DFT results

When BaYCa2Pt (P4/mmm, #123) is calculated with GGA-PBEsol, the resistivity times mean free path, ρλ (along c) is 21.78 10⁻¹⁶ Ω m², the Poisson's ratio (Hill average) is 0.289, the longitudinal speed of sound in a polycrystal is 3.518 km/s, the transverse speed of sound in a polycrystal is 1.916 km/s and the elastic Debye temperature is 193.4 K.

When wolframite-type MgMoO4 (P2/c, #13) (-1.2% biaxial strain in the (001) plane) is calculated with HSE, the calculated smallest direct gap is 3.965 eV. Experiment gives unstrained MgMoO4 (C2/m) a band gap of 4.97 eV (single crystal, optical absorption edge).

We ran GGA-PBEsol on Hf2NbRh6Zn3 (Immm, #71) (-1.5% uniaxial strain along [010]) and found that its density of states within about 0.4 eV of the Fermi level is 0.447 states/eV per atom, its energy relative to the unstrained cell is 0.916 meV/atom and its uniaxial stress, positive in tension is -1.494 GPa.

We ran r²SCAN on zinc-blende ZnSe (F-43m) (at 1 GPa) and found that its static dielectric constant is 9.3. Measurements on ZnSe (F-43m) at ambient pressure find a static permittivity of 9.2 (300 K).

We ran GGA-PBEsol on CsNa2P (R-3m) and found that its formation energy is -0.26 eV per atom.

When Ca2ZnNi2 (Immm) is calculated with DFT-LDA, the density of states within about 0.2 eV of the Fermi level is 0.513 states/eV per atom.

We ran HSE06+D3 on LaBrI2 (Cmcm) (-3% biaxial strain in the (010) plane) and found that its lowest optical phonon at the zone centre (negative if imaginary) is 47.48 cm⁻¹.

We ran GGA-PBEsol on In2GaAl3Sb6 (P31m, #157) (remark: without LO-TO splitting) and found that its highest zone-center phonon frequency is 306 cm⁻¹.